First-principles data

PET-MAD-S 1.6 (machine-learned potential) predicts that Zn2In3GaTe8 (C2) has a bulk modulus of 28 GPa.

WC predicts that the ZrTi2N3 (10-10) surface (P-3m1) (5.3-Å-thick slab) (remark: doubtful: it includes the strain energy of another functional's geometry) has a surface energy of 2.90 J/m².

r²SCAN gives the point defect Si_Bi× in eulytite (bismuth orthosilicate) (38 atoms per supercell) a calculated widest gap near the Fermi level of 2.588 eV and a calculated gap between filled and empty levels of 2.588 eV. Experiment gives undoped Bi4Si3O12 (I-43d) an optical gap of 4.35 eV (single crystal, transmission cut-off wavelength).

r2SCAN+D3(BJ) predicts that N substituting for O (site 3 of 3) in β-Ga2O3 (C2/m) (1 in 18) has a net spin moment of the cell of 1 μB and a largest spin moment on one atom of 0.638 μB.

GGA-PBEsol predicts that the B27 titanium monosilicide (010) surface (5.4-Å-thick slab) has a density of states within about 0.2 eV of the Fermi level of 0.612 states/eV per atom.

GGA-PBE gives the L11 CoPt (11-20) surface (8.1-Å-thick slab) a surface energy of 2.00 J/m².

rev-vdW-DF2 gives the δ′-dititanium nitride (001) surface (I41/amd) (4.4-Å-thick slab) a work function of 3.51 eV.

LDA predicts that TiSnSe4 (P2/m) has a density of states within about 0.4 eV of the Fermi level of 0.357 states/eV per atom.

HSE06@PBE gives the Al2CS (11-20) surface (P3m1) (6.9-Å-thick slab) an ionization potential of 5.43 eV.

GFN1-xTB (tight binding) predicts that TaW2MoS8 (P1) has a calculated band gap of 0.00 eV.

GGA-PBE predicts that the TiGeO4 (100) surface (Pmn21) (5.8-Å-thick slab) has an ionization potential of 7.92 eV.

PET-OMat-S (machine-learned potential) gives the point defect Vac_P× in zinc-blende boron phosphide (F-43m) (supercell size: 54 atoms, chemical potential limit: P-rich) a defect formation energy of 5.60 eV.

GGA-PBEsol gives hexagonal MnFeP (P-62m) a net moment of 1.34 μB per atom.

rev-vdW-DF2 predicts that the point defect Sn_Bi (site 1 of 2) in GeBi2Sb2Te7 (P3m1) (1 of 6 replaced) has a substitution energy of 0.13 eV.

GGA-PBE predicts that the point defect Vac_Te× (site 2 of 2) in a sheet of molybdenum ditelluride (36 atoms per supercell) has a density of states within about 0.4 eV of the Fermi level of 0.319 states/eV per atom.

LDA gives the point defect Vac_Se× (next to 3 In) in ordered In0.5Ga0.5Se (P63mc) (32 atoms per supercell) a calculated widest gap near the Fermi level of 0.405 eV and a calculated gap between filled and empty levels of 0.405 eV.

PBE+D3(BJ) predicts that BiSbSeTe2 (R3m) has a lattice constant a of 4.243 Å and a lattice constant c of 29.50 Å.

LDA gives Ir5Co3Al8 (Amm2) a lattice constant a of 2.928 Å, a lattice constant b of 5.841 Å and a lattice constant c of 23.23 Å.

GGA-PBEsol predicts that the (11-20) surface of Na4TlCl4Br (R-3m) (6.1 Å film) has a surface energy of 0.30 J/m².

LDA gives the point defect P_Ga× in zinc-blende gallium phosphide (F-43m) (supercell size: 32 atoms, chemical potential limit: Ga-rich) a defect formation energy of 3.63 eV.

PBE+D3(BJ) gives a 2D slab of Mg2SnBr6 (C2/m) (1 layer thick) an electron affinity of 3.41 eV.

HSE06@PBE gives ordered GaTe0.25Se0.25S0.5 (Pm) a calculated band gap of 1.66 eV.

r²SCAN predicts that the point defect Li_i× in NbSi3C4 (P3m1) (32 atoms per supercell) has a density of states within about 0.4 eV of the Fermi level of 0.279 states/eV per atom.

GGA-PBEsol gives Mg4Cr4P4Br3Cl (Imm2) a volume of 23.8 Å³ per atom.

r2SCAN+D4 predicts that InGa5P6 (P1) has a calculated widest gap near the Fermi level of 1.742 eV and a calculated gap between filled and empty levels of 1.742 eV.

PBE+D3(BJ) predicts that the point defect Sb_V (next to 6 S) in ordered WVS3.5Se0.5 (Pm) (1 of 4 replaced) has a density of states within about 0.4 eV of the Fermi level of 0.407 states/eV per atom.

LDA predicts that the indium bismuthide (11-20) surface (P63/mmc) (8.7-Å-thick slab) has a calculated band gap of 0.00 eV.

GGA-PBEsol predicts that a neutral V vacancy in VNbC2 (P-6m2) (36-atom cell) has a mean outward shift of the defect site's first shell of neighbours of 0.207 Å and a largest shift of a host atom of 0.234 Å.

GGA-PBEsol gives the PdNiGeSi (001) surface (P21) (5.6-Å-thick slab) a surface energy of 1.05 J/m².

r2SCAN+D3(BJ) predicts that the cupric oxide (101) surface (P42/mmc) (10.1-Å-thick slab) (remark: doubtful: it includes the strain energy of another functional's geometry) has a surface energy of 1.05 J/m².

GGA-PBE predicts that the point defect Mg_Sn in Nb6PbSn (Pm-3) (1 of 4 replaced) has a lattice constant a of 5.337 Å, a mean distance from the doped site to its 12 nearest neighbours of 2.975 Å and a change in volume per atom of -0.233 %.

SCAN gives a 2D slab of PbSnO2 (Imma) (1 layer thick) an electron affinity of 1.98 eV.